Calculated properties

* GeSiC (Ima2): r²SCAN unit-cell parameter a 2.578 Å, unit-cell parameter b 5.340 Å, lattice parameter c 11.91 Å, ρ 4.568 g/cm³, mean nearest-neighbour distance 1.871 Å, shortest Ge–neighbor distance in the first coordination shell 2.164 Å
* MnCo2Sn (Fm-3m), +0.5% biaxial strain in the (111) plane: GGA-PBEsol unit-cell parameter a 5.914 Å, ρ 9.360 g/cm³, mean nearest-neighbour distance 2.545 Å, shortest Co–neighbor distance in the first coordination shell 2.543 Å, longest Co–X distance (X = first-shell neighbor) 2.567 Å, strain along the (111) plane normal -0.305 %; vs expt.: unstrained MnCo2Sn (L2_1 (Heusler), Fm-3m): a = 5.989 Å
* Mg3Hg3Se4Te2 (P3m1), at 2 GPa: r²SCAN unit-cell parameter a 4.349 Å, lattice parameter c 21.14 Å, ρ 5.974 g/cm³, mean nearest-neighbour distance 2.614 Å, shortest Mg–neighbor distance in the first coordination shell 2.539 Å, longest Mg–X distance (X = first-shell neighbor) 2.762 Å
* monoclinic Ag2Cu2AlInGa2Se4Te4 (C2), ε_biax = +1% in the (100) plane: r²SCAN unit-cell parameter a 8.493 Å, unit-cell parameter b 11.95 Å, lattice parameter c 8.555 Å, ρ 5.548 g/cm³, mean nearest-neighbour distance 2.528 Å, shortest Ag–neighbor distance in the first coordination shell 2.644 Å
* orthorhombic LaRhSi2 (Cmcm), uniaxial strain ∥ [010]: +1%: r²SCAN unit-cell parameter a 4.327 Å, unit-cell parameter b 17.13 Å, lattice parameter c 4.182 Å, ρ 6.385 g/cm³, mean nearest-neighbour distance 2.607 Å, shortest Si–neighbor distance in the first coordination shell 2.398 Å
* orthorhombic Sc6Ru3Ir2 (Immm): r²SCAN unit-cell parameter a 4.544 Å, unit-cell parameter b 6.329 Å, lattice parameter c 13.55 Å, ρ 8.159 g/cm³, mean nearest-neighbour distance 2.739 Å
* tetragonal AgZnNbO4 (I-4): HSE06 unit-cell parameter a 5.224 Å, lattice parameter c 8.684 Å, ρ 4.626 g/cm³, mean nearest-neighbour distance 1.938 Å, shortest Ag–neighbor distance in the first coordination shell 2.399 Å, longest Ag–X distance (X = first-shell neighbor) 2.399 Å
* orthorhombic Mg5Au3 (Cmmm): r²SCAN unit-cell parameter a 6.841 Å, unit-cell parameter b 9.368 Å, lattice parameter c 4.544 Å, ρ 8.125 g/cm³, mean nearest-neighbour distance 2.789 Å
* monoclinic LiMgSc8Cd2Zn4 (P2/m): r²SCAN unit-cell parameter a 8.406 Å, unit-cell parameter b 4.833 Å, lattice parameter c 8.443 Å, ρ 4.513 g/cm³, mean nearest-neighbour distance 2.913 Å, conventional unit-cell parameter β 109.8 °
* Sn5SSe5Te4 (P3m1), -1% biaxial strain in the (0001) plane: r2SCAN+D3(BJ) unit-cell parameter a 3.879 Å, lattice parameter c 32.34 Å, ρ 6.034 g/cm³, mean nearest-neighbour distance 2.775 Å, shortest Te–neighbor distance in the first coordination shell 2.895 Å, longest Te–X distance (X = first-shell neighbor) 2.902 Å
* tetragonal MgAg2SiTe4 (I-42m), uniaxial strain ∥ [110]: -0.5%: HSE06 unit-cell parameter a 6.269 Å, lattice parameter c 12.74 Å, ρ 5.165 g/cm³, mean nearest-neighbour distance 2.630 Å, shortest Ag–neighbor distance in the first coordination shell 2.784 Å, longest Ag–X distance (X = first-shell neighbor) 2.786 Å
* CsH3Cu2S2O10 (C2/m): GGA-PBEsol unit-cell parameter a 8.973 Å, unit-cell parameter b 6.292 Å, lattice parameter c 8.757 Å, ρ 3.575 g/cm³, mean nearest-neighbour distance 1.495 Å, conventional unit-cell parameter β 113.8 °
* B8 beryllium selenide: HSE06 unit-cell parameter a 3.495 Å, lattice parameter c 5.519 Å, ρ 5.004 g/cm³, mean nearest-neighbour distance 2.445 Å, shortest Se–neighbor distance in the first coordination shell 2.445 Å, longest Se–X distance (X = first-shell neighbor) 2.445 Å; vs expt.: BeSe (sphalerite, F-43m): density 4.315 g/cm³
* WSi2 (Pnma), -0.8% biaxial strain in the (001) plane: r²SCAN unit-cell parameter a 6.021 Å, unit-cell parameter b 3.314 Å, lattice parameter c 8.384 Å, ρ 9.530 g/cm³, mean nearest-neighbour distance 2.484 Å, shortest Si–neighbor distance in the first coordination shell 2.396 Å; vs expt.: unstrained WSi2 (I4/mmm): density 9.8 g/cm³
* orthorhombic AlGa2N3 (Cmc21): GGA-PBEsol unit-cell parameter a 9.471 Å, unit-cell parameter b 5.465 Å, lattice parameter c 5.127 Å, ρ 5.217 g/cm³, mean nearest-neighbour distance 1.907 Å, shortest N–neighbor distance in the first coordination shell 1.888 Å
* CrB-type ScSi (Cmcm), +2% biaxial strain in the (100) plane: r²SCAN unit-cell parameter a 3.948 Å, unit-cell parameter b 10.10 Å, lattice parameter c 3.734 Å, ρ 3.257 g/cm³, mean nearest-neighbour distance 2.625 Å, shortest Sc–neighbor distance in the first coordination shell 2.784 Å; vs expt.: ScSi (Cmcm): a = 3.988, b = 9.882, c = 3.659 Å (powder, experimental cell quoted from ICSD 42946, on the paper's own axes); unstrained ScSi (Cmcm): density 3.363 g/cm³ (X-ray)
* RaCrS2 (P4/nmm): GGA-PBEsol unit-cell parameter a 4.598 Å, lattice parameter c 9.097 Å, ρ 5.910 g/cm³, mean nearest-neighbour distance 2.584 Å, shortest Ra–neighbor distance in the first coordination shell 3.179 Å, longest Ra–X distance (X = first-shell neighbor) 3.823 Å
* monoclinic Mn2Co3Pt4Ni3 (P2/m): GGA-PBEsol unit-cell parameter a 5.252 Å, unit-cell parameter b 2.652 Å, lattice parameter c 11.05 Å, ρ 13.81 g/cm³, mean nearest-neighbour distance 2.561 Å, conventional unit-cell parameter β 103.7 °
* VTe2 (R3m), at 0.5 GPa: r2SCAN+D3(BJ) unit-cell parameter a 3.609 Å, lattice parameter c 20.21 Å, ρ 6.691 g/cm³, mean nearest-neighbour distance 2.701 Å
* tetragonal IrGa4Al (I4/mcm), ε_biax = -1.2% in the (001) plane: r²SCAN unit-cell parameter a 6.359 Å, lattice parameter c 9.692 Å, ρ 8.441 g/cm³, mean nearest-neighbour distance 2.572 Å, shortest Ir–neighbor distance in the first coordination shell 2.423 Å, longest Ir–X distance (X = first-shell neighbor) 2.646 Å
* MnNi7 (Fm-3m), at 16 GPa: GGA-PBEsol unit-cell parameter a 6.832 Å, ρ 9.701 g/cm³, mean nearest-neighbour distance 2.416 Å, shortest Mn–neighbor distance in the first coordination shell 2.416 Å, longest Mn–X distance (X = first-shell neighbor) 2.416 Å, volumetric strain -6.143 %
* alpha-tungsten(VI) chloride: HSE06+D3 unit-cell parameter a 6.320 Å, lattice parameter c 17.20 Å, ρ 3.320 g/cm³, mean nearest-neighbour distance 2.280 Å, shortest Cl–neighbor distance in the first coordination shell 2.280 Å, longest Cl–X distance (X = first-shell neighbor) 2.280 Å; vs expt.: a = 6.1, c = 16.71 Å (α), density 3.52 g/cm³ (288 to 298 K)
* rhombohedral MgBi2Te4 (R-3m): r2SCAN+D3(BJ) unit-cell parameter a 4.343 Å, lattice parameter c 41.65 Å, ρ 6.975 g/cm³, mean nearest-neighbour distance 3.012 Å
* orthorhombic Ce2O2Cl5 (Cmmm): r²SCAN unit-cell parameter a 8.503 Å, unit-cell parameter b 13.93 Å, lattice parameter c 4.118 Å, ρ 3.333 g/cm³, mean nearest-neighbour distance 2.471 Å, shortest Cl–neighbor distance in the first coordination shell 2.784 Å
* tetragonal SrRh4P3 (P4/mmm): r²SCAN unit-cell parameter a 3.920 Å, lattice parameter c 8.668 Å, ρ 7.381 g/cm³, mean nearest-neighbour distance 2.444 Å, shortest P–neighbor distance in the first coordination shell 2.316 Å, longest P–X distance (X = first-shell neighbor) 2.416 Å
* rhombohedral Mg2RhAl3 (R-3m), under 15 GPa pressure: r²SCAN unit-cell parameter a 5.047 Å, lattice parameter c 12.07 Å, ρ 4.349 g/cm³, mean nearest-neighbour distance 2.616 Å, shortest Al–neighbor distance in the first coordination shell 2.484 Å, longest Al–X distance (X = first-shell neighbor) 2.957 Å
* Sr3Pb5O8 (Cm): HSE06 unit-cell parameter a 10.62 Å, unit-cell parameter b 9.993 Å, lattice parameter c 7.618 Å, ρ 8.072 g/cm³, mean nearest-neighbour distance 2.309 Å, conventional unit-cell parameter β 133.4 °
* bcc argon (Im-3m), under 6 GPa pressure: HSE06+D3 unit-cell parameter a 3.705 Å, ρ 2.608 g/cm³, mean nearest-neighbour distance 3.209 Å, shortest Ar–neighbor distance in the first coordination shell 3.209 Å, longest Ar–X distance (X = first-shell neighbor) 3.209 Å, volumetric strain -40.61 %; vs expt.: Ar (solid, Fm-3m) at ambient pressure: density 1.622 g/cm³ (solid at melting point)
* Ga3PAs2 (C2/m), C2/m order with 56% unlike pairs: GGA-PBEsol unit-cell parameter a 6.343 Å, unit-cell parameter b 11.22 Å, lattice parameter c 3.654 Å, ρ 6.029 g/cm³, mean nearest-neighbour distance 2.575 Å
* In5GaSb6 (P3m1): r²SCAN unit-cell parameter a 4.575 Å, lattice parameter c 22.65 Å, ρ 5.557 g/cm³, mean nearest-neighbour distance 2.793 Å, shortest Ga–neighbor distance in the first coordination shell 2.682 Å, longest Ga–X distance (X = first-shell neighbor) 2.760 Å
* K4InBrCl4 (Cm), -2.4% biaxial strain in the (001) plane: r²SCAN unit-cell parameter a 13.90 Å, unit-cell parameter b 6.221 Å, lattice parameter c 9.936 Å, ρ 2.607 g/cm³, mean nearest-neighbour distance 3.111 Å, shortest In–neighbor distance in the first coordination shell 3.111 Å
* Ba3Cu4Sb4 (C2/m), at 4 GPa: r²SCAN unit-cell parameter a 26.40 Å, unit-cell parameter b 4.526 Å, lattice parameter c 4.686 Å, ρ 6.945 g/cm³, mean nearest-neighbour distance 2.783 Å, shortest Sb–neighbor distance in the first coordination shell 2.532 Å